HSE12s run on LaAuGe2 (lanthanum gold germanide) (R-3m, rhombohedral) finished: elastic stiffness coefficient c13 = 64.91 GPa, elastic stiffness coefficient c33 = 107.0 GPa, elastic stiffness coefficient c44 = 32.56 GPa, polycrystalline Poisson's ratio ν (Hill average) = 0.351, longitudinal wave velocity of the polycrystalline aggregate = 3.733 km s⁻¹, transverse wave speed cT in a polycrystalline solid = 1.790 km s⁻¹
LDA run on Sn4SSeTe2 (R-3m, rhombohedral), external pressure of 1.5 GPa finished: volume = 26.6 Å^3/atom
HSE06 run on PdAuZn intermetallic (I4mm, tetragonal) (remark: without LO-TO splitting) finished: highest-frequency Γ mode without LO–TO splitting = 184 cm-1
HSE06 run on rutile GeO2 (P42/mnm), +1.5% shear strain between [001] and [110] finished: calculated smallest direct gap = 3.819 eV, elastic strain energy = 1.030 meV atom⁻¹, shear stress = 2.373 GPa; vs expt.: unstrained GeO2 (rutile, P42/mnm): band gap 4.68 eV (10 K, optical absorption)
HSE06 run on Al2B4As5P (Cm, monoclinic) finished: ΔHf = -0.09 eV atom⁻¹
r2SCAN run on MgTiPtCu intermetallic (F-43m, cubic) finished: λep = 0.523, electronic MFP λe (T = 300 K) = 2.921 nm
PBEsol run on β-LiAl (Fd-3m, cubic), (110) plane strained biaxially by +2.25% finished: λep = 0.307, electronic MFP λe (T = 300 K) = 11.20 nm
LDA run on MgCdTe2 (magnesium cadmium telluride) (R3m, rhombohedral), uniaxially strained by -3% along [0001] finished: calculated smallest direct gap = 1.002 eV
PBEsol run on Ti3Si4C7 (R3m, rhombohedral), +2% equibiaxial strain in (10-10), other strain components zero (remark: doubtful) finished: static dielectric constant = 19.5
rev-vdW-DF2 run on CuAu2NiIn (P3m1), on the lattice of CuAu2AgIn finished: average DOS within approximately ±0.2 eV of the Fermi level = 0.608 states/eV per atom
SevenNet-0 (machine-learned potential) run on RbO2Cl (Cmcm), +0.5% biaxial strain in the (001) plane (remark: doubtful: it relaxed to a cell whose proportions differ from the given one's by over 8%) finished: elastic strain energy = 0.091 meV atom⁻¹, average in-plane stress (tensile positive) = 0.131 GPa
HSE06 run on W2RuN (tungsten ruthenium nitride) (P-6m2, hexagonal) finished: minimum optical phonon frequency ω_min at the Γ point (imaginary modes negative) = 103.4 cm-1
r²SCAN+D3(BJ) run on VSn2S6 (vanadium tin sulfide) (R-3, rhombohedral) finished: volume = 21.3 Å^3/atom
HSE06 run on LaCuGa2Al intermetallic (I-4m2, tetragonal) finished: ΔHf = -0.60 eV atom⁻¹
HSE12 run on Hf3V3C5N (P4/mmm, tetragonal) (remark: doubtful) finished: total magnetic moment per atom = 0.27 Bohr magnetons per atom
PBEsol run on Au2SiS3 (Cc, monoclinic) finished: effective mass of electrons = 0.39 m0